DFT results

With GGA-PBE, we obtain for TiGe3As4O2 (P1, no. 1) a density of 4.324 g/cm^3, a mean NN distance of 2.086 Å, a cell parameter a of 6.296 Å, a unit-cell parameter b of 6.373 Å, a length of lattice vector c of 6.377 Å and a ⟨dNN⟩ for Ge of 1.859 Å.
Calculations on Sr6AlGaN6 (P-6, no. 174) with GGA-PBE yield a density of 4.296 g/cm^3, a mean NN distance of 2.175 Å, a cell parameter a of 7.631 Å, a length of lattice vector c of 5.415 Å, an average distance from Ga to its 3 nearest neighbors of 1.926 Å and an average distance from Al to its 3 nearest neighbors of 1.864 Å.
Calculations on SrCaHfZrO6 (I-4, no. 82) with GGA-PBE yield a density of 6.002 g/cm^3, a mean NN distance of 2.177 Å, a cell parameter a of 5.729 Å, a length of lattice vector c of 8.318 Å, an average distance from Hf to its 6 nearest neighbors of 2.081 Å and an average distance from Zr to its 6 nearest neighbors of 2.101 Å.
With GGA-PBEsol, we obtain for MgVAsO6 (Cm, no. 8) a density of 3.651 g/cm^3, a mean NN distance of 1.740 Å, a cell parameter a of 9.637 Å, a unit-cell parameter b of 3.605 Å, a length of lattice vector c of 6.608 Å and a cell angle beta (conventional cell) of 102.7 °.
With GGA-PBEsol, we obtain for YSc4AlIn2N8 (Pm, no. 6) a density of 5.698 g/cm^3, a mean NN distance of 2.207 Å, a cell parameter a of 5.561 Å, a unit-cell parameter b of 3.200 Å, a length of lattice vector c of 10.58 Å and a cell angle beta (conventional cell) of 99.33 °.
With GGA-PBE, we obtain for Au3Cu3In2Sn (P3m1) a density of 10.64 g/cm^3, a mean NN distance of 2.664 Å, a cell parameter a of 4.433 Å, a length of lattice vector c of 10.36 Å and an average distance from Cu to its 10 nearest neighbors of 2.842 Å.
With GGA-PBE, we obtain for V2CoNi3Sn2 (Pn-3m, no. 224) a density of 8.662 g/cm^3, a mean NN distance of 2.615 Å, a cell parameter a of 6.038 Å, an average distance from Co to its 8 nearest neighbors of 2.615 Å and an average distance from Ni to its 8 nearest neighbors of 2.615 Å.
Calculations on quartz-type germanium dioxide with GGA-PBEsol yield a density of 4.251 g/cm^3, a cell parameter a of 4.987 Å and a length of lattice vector c of 5.691 Å. In experiments on it, the density is 4.28 g/cm³ (hexagonal quartz-like) and a = 4.987, c = 5.652 Å (diffraction).
With GGA-PBEsol, we obtain for Al3Ni (Pm-3m) a density of 4.197 g/cm^3, a mean NN distance of 2.693 Å, a cell parameter a of 3.809 Å, an average distance from Al to its 12 nearest neighbors of 2.693 Å and an average distance from Ni to its 12 nearest neighbors of 2.693 Å. In experiments on Al3Ni (ε, Pnma), the density is 3.95 g/cm³.
Calculations on Al3GaH12 (R-3m, no. 166) with GGA-PBEsol yield a density of 1.451 g/cm^3, a mean NN distance of 1.725 Å, a cell parameter a of 6.400 Å, a length of lattice vector c of 15.76 Å, an average distance from Al to its 6 nearest neighbors of 1.726 Å and an average distance from Ga to its 6 nearest neighbors of 1.727 Å.
With r²SCAN, we obtain for GeBi2Te4 (I-4m2, no. 119) a density of 7.065 g/cm^3, a mean NN distance of 3.046 Å, a cell parameter a of 6.205 Å, a length of lattice vector c of 12.22 Å and an average distance from Bi to its 6 nearest neighbors of 3.114 Å. Experimentally, GeBi2Te4 (hexagonal, R-3m) has a density of 7.54 g/cm³.
With PBE+D3(BJ), we obtain for Bi2Sb2TeS5 (Cm) a density of 6.064 g/cm^3, a mean NN distance of 2.757 Å, a cell parameter a of 18.85 Å, a unit-cell parameter b of 4.010 Å, a length of lattice vector c of 6.932 Å and a cell angle beta (conventional cell) of 97.25 °.